cesium tetrachloropalladate(II) in #71 by HSEsol => energy of formation -1.5 eV/atom
TiFe in Cmmm by r²SCAN => volume 13 Å³/atom; vs lab value: TiFe (Pm-3m): volume = 13.18 Å³/atom (diffraction)
Lu₂AuIn in #225 by r²SCAN => bulk modulus 85 GPa
MnCrF₆ in #2 by GGA-PBE => volume 13 Å³/atom
CsHgCl₃ in #15 by r²SCAN+rVV10 => volume 31 Å³/atom; vs lab value: CsHgCl3 (P21/c): volume = 31.11 Å³/atom (diffraction)
NbSeSCl₂ in #12 by r²SCAN+rVV10 => energy of formation -1.2 eV/atom
Tl₂Mn₃Se₄ in #8 by r²SCAN+rVV10 => net moment 0.0 μB/atom
Ba4Ru3O10 in Cmce by r²SCAN => spin polarisation of a current along its best direction 0.0 %, largest altermagnetic splitting 0.00 eV, mean altermagnetic splitting 0.000 eV, lead of the best altermagnetic order over the best other -71.5 meV per magnetic atom
thortveitite-type zinc pyrovanadate by r²SCAN+rVV10 => density 4.36 g/cm³, energy above competing phases 14 meV/atom, cohesive energy 5.27 eV/atom
RbAuO2 in C2/c by r²SCANh => calculated band gap 3.0 eV
PbSnAs₂ in #156 by r²SCAN => energy of formation 0.0 eV/atom
KYb₃N in #194 by r²SCAN => net moment 0.0 μB/atom
K2HgPdF6 in P21/c by r²SCAN => density 5.11 g/cm³, energy above competing phases 23 meV/atom, cohesive energy 3.29 eV/atom
Zn₂FeO₃ in #119 by r²SCAN+U => density 5.40 g/cm³, energy above competing phases 36 meV/atom
Ni₇O₈ in #164 by r²SCAN+U (remark: the magnetic order is undecided) => net moment 0.2 μB/atom
SCl3 in P-1 by r²SCAN+D4 => energy of formation -0.2 eV/atom
MgCrV₂O₆ in #146 by r²SCAN => volume 10 Å³/atom
IrBe₂ in #62 by GGA-PBE => density 11.54 g/cm³, energy above competing phases -74 meV/atom, cohesive energy 5.49 eV/atom, states at Fermi level 0.30 per eV per atom
BiTeF in #186 by r²SCAN+D4 => exfoliation energy 18.4 meV/Å²
KMnVO₄ in #150, gap: HSE06, wavelength: 589, thickness: 500 by an independent-particle absorption spectrum (r²SCAN+U, shifted to HSE06's gap) => Abbe number 20.0
BaTiN2 in I-42d by an optimally tuned hybrid (PBE-based, with a spin-orbit correction) => calculated excess of the least direct gap over the band gap, by the optimally tuned hybrid 0.07 eV
LaH₂F in #225 by r²SCAN => calculated band gap 2.8 eV
NaAl3Te5 in P1 by HSEsol => net moment 0.0 μB/atom
NbMnCo in #63 by r²SCAN (remark: the magnetic order is undecided) => net moment 0.3 μB/atom